Simulation summary

Crystal  Symmetry  Case  Theory  Volume [Å³/atom]  lab value
SnInAu  P3m1  -  DFT-r2SCAN  24.1  -
ordered ZnS₀.₈Se₀.₂  R3m  uniaxially strained by -1% along [0001]  Stillinger-Weber (force field)  20.4  -
BiAgSr  P6₃/mmc  -  PET-MAD-S 1.6 (machine-learned potential)  30.2  volume 29.10 Å³/atom (diffraction)
C15 ZrMo2  Fd-3m  -1.6% uniaxial strain along [110]  PET-OMAD-S (machine-learned potential)  17.7  unstrained ZrMo2 (Fd-3m): volume 17.92 Å³/atom (diffraction)
wurtzite aluminum phosphide  P6₃mc  -2.4% biaxial strain parallel to (112̄0)  MACE-MPA-0+D3(BJ) (machine-learned potential)  19.7  -
Co₆ZrGe₆  P6/mmm  +1.5% biaxial strain parallel to (0001)  PET-MAD-S 1.6 (machine-learned potential)  13.2  unstrained Co6ZrGe6 (P6/mmm): volume 13.32 Å³/atom (diffraction)
TaBiSr₂O₆  P4/mmm  -  DFT-PBE  15.7  -
AgLaO₂  P6₃/mmc  under 10 GPa  DFT-PBE  18.0  -
MnZr₃  P4/mmm  -  PET-OMat-S (machine-learned potential)  19.6  -
MgZn2O3  Imm2  +1.2% uniaxial strain along [001]  rigid-ion Morse (force field)  11.8  -
CdGe2SnO5  P3m1  -  rev-vdW-DF2  14.8  -
Cs2AgBiIBr5  I4mm  at 4 GPa  DFT-PBEsol  32.4  -